LAK run on TaNbC2 (space group P4/mmm), Hf_Nb center, 1 out of 8 finished: DOS near E_F (about ±0.4 eV) = 0.321 states/eV per atom
PBE+D3 run on alpha-cristobalite silicon dioxide, B_Si center, B doping level: 25% finished: total spin moment m_s of the cell = 1 μ_B, maximum local spin moment = 0.141 μ_B
PW91 run on CaBe2Ge2 (space group P4/nmm), (100) surface, 6.0 Å film finished: theoretical band gap E_g = 0.00 eV
LDA run on MoSSe (space group P6_3mc) finished: hole effective mass (harmonic mean over directions) = 0.754 m_0
PW91 run on CdHg5Te6 (space group P31m), neutral Hg_Te center (site 2 of 3), pure-element reservoirs, 36-atom supercell (remark: doubtful: it includes the strain energy of another functional's geometry) finished: energy of formation = 2.19 eV
GGA-PBEsol run on orthorhombic MnCoSi, (010) facet, 7.2 Å thick film finished: workfunction = 4.78 eV
HSE06@PBE run on PbHgTe2 (space group R3m), sheet, 3L finished: theoretical smallest direct gap = 0.786 eV
LDA (VWN) run on rhombohedral molybdenum disulphide finished: hole effective mass (harmonic mean over directions) = 0.676 m_0 [experiment: MoS2 (2H, P63/mmc): hole mass 0.8 m_e (in the basal plane, 20 K, ARPES)]
r²SCAN run on VSSe (space group P3m1), Br substituting for Se (site 3 of 4), 25% Br finished: DOS near E_F (about ±0.4 eV) = 0.240 states/eV per atom, spin polarization near the Fermi level = -28.63 %, total spin moment m_s of the cell = 2.842 μ_B, maximum local spin moment = 1.044 μ_B
rVV10 run on MgSn2GeO4 (space group Pm), sheet, layer count 1 finished: avg. NN distance r_NN = 2.054 angstrom, geometric thickness (center to center of the outermost atoms) = 2.392 angstrom, unit-cell edge length a = 4.039 angstrom, unit cell dimension b = 7.238 angstrom
PBE+U run on NaCuCl2 (space group P3m1) finished: volume per atom = 24.7 Å3/atom
GGA-PBEsol run on W4Te3S5, sheet finished: DOS near E_F (about ±0.4 eV) = 0.236 states/eV per atom, enthalpy of mixing from the two-dimensional end members WTe2 and WS2 of the same structure type = -31.86 meV per atom
GGA-PBEsol run on InGaP2 (space group P3m1), (11-20) facet, 4.0 Å thick film finished: E_vac − E_CBM = 3.84 eV
GGA-PBEsol run on WMoSi4 (space group C2/m), (100) facet, 15.6 Å thick film finished: DOS near E_F (about ±0.2 eV) = 0.289 states/eV per atom
GGA-PBE run on In (space group Im-3m), (001) surface, 7.6 Å film finished: surface energy per unit area = 0.34 J m-2 [experiment: In (I4/mmm): mean surface energy 0.63 J/m² (generally measured just below the melting point)]
GGA-PBEsol run on VIr3 (space group Pm-3m), (111) facet, 4.4 Å thick film finished: avg. NN distance r_NN = 2.491 angstrom, distance between the top and bottom atomic planes of the slab = 2.056 angstrom, minimum interatomic distance = 2.491 angstrom
PBEsol+D3 run on ZnGeBr6 (space group R3), sheet, 5 layers (remark: doubtful) finished: IP = 6.79 eV
r²SCAN+SOC run on Th4AsP3 (space group Im-3m), Si_As center, 1 out of 4 finished: DOS near E_F (about ±0.4 eV) = 0.668 states/eV per atom
GGA-PBEsol run on Si3C2Ge (space group I-4m2), (100) facet, 4.9 Å thick film finished: surface energy per unit area = 1.55 J m-2
LDA run on Na3AsSe3 (space group P2_13), S_Se center, 1 out of 12 (remark: doubtful: it includes the strain energy of another functional's geometry) finished: ΔE_sub = -0.32 eV
vdW-DF-cx run on CoNi3Si4 (space group P2_1/m), (100) facet, 7.7 Å thick film finished: DOS near E_F (about ±0.2 eV) = 0.479 states/eV per atom
PET-OMAD-S (machine-learned potential) run on TiMoC (space group P3m1), (11-20) surface, 6.0 Å film finished: surface energy per unit area = 3.34 J m-2
r²SCAN run on Y2Sc3N5 (space group Immm) finished: theoretical smallest direct gap = 0.787 eV
PET-MAD-S 1.6 (machine-learned potential) run on lautite (CuAsS) finished: volume per atom = 19.3 Å3/atom [experiment: volume 19.37 Å³/atom (diffraction)]